Calculated properties

PaPt5 [F-43m] by r2SCAN -> V/N 17.4 A^3/atom
C3H4N4 [P-1] by r2SCAN+rVV10 -> V/N 9.0 A^3/atom [lab value: volume 9.85 Å³/atom (295 K, diffraction)]
Ba4Pt [P2/m] by r2SCAN+rVV10 -> V/N 52.4 A^3/atom
ordered Na0.5Li0.5H [R-3m] by r2SCAN -> V/N 10.9 A^3/atom
MgIr2Ga2 [P4/mbm] by r2SCAN -> V/N 15.3 A^3/atom
ordered W0.5Mo0.5Pd2 [P4/mmm] by r2SCAN -> V/N 15.0 A^3/atom
Ba2Sr6IrPt [Fm-3m] by r2SCAN -> V/N 44.4 A^3/atom
Y2MnIr3 [P63/mmc] by r2SCAN -> V/N 17.8 A^3/atom
Zr3TiSi4 [Pm] by r2SCAN -> V/N 17.0 A^3/atom
SrMgCuZn2 [Imm2] by r2SCAN -> V/N 20.9 A^3/atom
Ti2MnGa [P4/mmm] by r2SCAN -> V/N 14.2 A^3/atom
BaPuTi2O6 [Pmmm] by r2SCAN+U -> V/N 12.4 A^3/atom